crystal, space group, case, method, V/N [Å³ per atom], observed
trigonal Ac₂O₉Ti₃, "P3̄m1, no. 164", -, r2SCAN meta-GGA, 12.9, -
KSc9Zr4O2, P-6m2, -, r2SCAN meta-GGA, 22.0, -
ZrPtB, P-3m1, no spin, r2SCAN meta-GGA, 14.1, -
monoclinic silver zinc tin sulfide, "Pm, no. 6", -, r2SCAN+rVV10, 20.5, -
Ho2Ac(OH)9, P63/m, -, r2SCAN meta-GGA, 9.4, -
rhombohedral Ga₂Ge₅Ni₄, "R3̄m, no. 166", -, DFT (PBEsol), 14.5, -
trigonal As₂CaPbZn, "P3̄m1, no. 164", -, rev-vdW-DF2, 25.1, -
CaPd3AlSi, P-6m2, -, r2SCAN meta-GGA, 17.4, -
orthorhombic InNY₂, "Cmcm, no. 63", -, r2SCAN meta-GGA, 20.5, -
monoclinic O₆Pb₃U, "C2/c, no. 15", -, DFT (PBEsol), 17.7, O6Pb3U (Pnma): volume = 17.39 Å³/atom (diffraction)
tetragonal GaNbSb, "P4/nmm, no. 129", -, r2SCAN+rVV10, 19.1, -
Tl3Hf4Zr2N4, P63/mmc, no spin, r2SCAN meta-GGA, 16.1, -
cubic Hg₂PRh₃, "P4₁32, no. 213", -, DFT (PBEsol), 15.5, -
CdZnGe2As4, I-4, -, r2SCAN meta-GGA, 23.9, -
orthorhombic CuNaSnTe₂, "Pnma, no. 62", -, r2SCAN meta-GGA, 28.2, -
Heusler Fe₂SnTi, -, -, r2SCAN meta-GGA, 14.4, volume = 13.96 Å³/atom (diffraction)
rhombohedral PbS₄Sr₃, "R3̄m, no. 166", -, r2SCAN meta-GGA, 27.4, -
In4Nb7Mo5O24, Cm, -, r2SCAN meta-GGA, 16.1, -
Cs2LiY4CuTa8O28, P2, -, HSE06 hybrid DFT, 14.3, -
monoclinic C₄HfNb₂Sc, "P2/m, no. 10", -, r2SCAN meta-GGA, 11.8, -
rock-salt yttrium monosulfide, -, -, r2SCAN+rVV10, 20.9, volume = 20.65 Å³/atom (diffraction)
CuMoO4, C2/m, -, r2SCAN+U+rVV10, 12.6, CuMoO4 (P-1): volume = 12.68 Å³/atom (diffraction)
tetragonal Co₅FeGe₂, "P4/mmm, no. 123", -, r2SCAN meta-GGA, 11.4, -
cubic As₁₂Co₄Na, "Im3̄, no. 204", -, r2SCAN meta-GGA, 16.6, -
Cd4Se3S, Pmn21, -, r2SCAN meta-GGA, 27.9, -
Y3Zr3CoSn2, P-62m, -, r2SCAN meta-GGA, 24.7, -
monoclinic Ag₂F₃Nb₃O₇, "P2₁, no. 4", -, r2SCAN meta-GGA, 12.9, -
orthorhombic NO₅SiY₃, "Cmc2₁, no. 36", -, r2SCAN meta-GGA, 13.0, -
orthorhombic CuP₃Si₂, "Imm2, no. 44", -, r2SCAN meta-GGA, 17.9, -
rhombohedral In₂N₇Ti₆, "R3̄m, no. 166", -, r2SCAN meta-GGA, 11.5, -
Ni2SnRe2TeO14, P3, -, r2SCAN+U+rVV10, 13.3, -
K2SnCl4, Cc, -, r2SCAN+rVV10, 28.1, -